formula; symmetry; system; theory; volume [Å³ per atom]; lab value
rocksalt gallium(III) arsenide; -; -; PBE; 19.7; GaAs (F-43m): volume 22.59 Å³/atom (diffraction)
SnGe; P63mc; -; GFN1-xTB (tight binding); 28.3; -
Ba₂HfPbO₆; P4/mmm; at p = 8 GPa; PBEsol; 14.2; -
ordered AlAs₀.₅Sb₀.₅; P-4m2; -; r2SCAN; 26.1; -
KLaPbNbO₆; F-43m; at p = 2.5 GPa; LDA; 14.1; -
bcc Fe; Im-3m; -; PBE; 11.3; volume 11.64 Å³/atom (10 K, diffraction)
Co4C2AsCl; P-6m2; at 8 GPa; PBEsol; 10.2; -
rocksalt ytterbium monosulfide; -; -; SevenNet-0 (machine-learned potential); 22.8; volume 22.87 Å³/atom (diffraction)
ordered In₀.₅Ga₀.₅N; I-42d; -; PBE; 13.8; -
NiAu2O4; I41/a; +0.5% biaxial strain in the (001) plane; PBE; 12.3; -
Gd₂CuO₄ (gadolinium cuprate); I4/mmm; -1.5% uniaxial deformation along [110]; MACE-MPA-0 (machine-learned potential); 12.9; unstrained Gd2CuO4 (I4/mmm): volume 12.75 Å³/atom (diffraction)
WS2; P-3m1; -; rev-vdW-DF2; 17.8; WS2 (R3m): volume 17.74 Å³/atom (diffraction)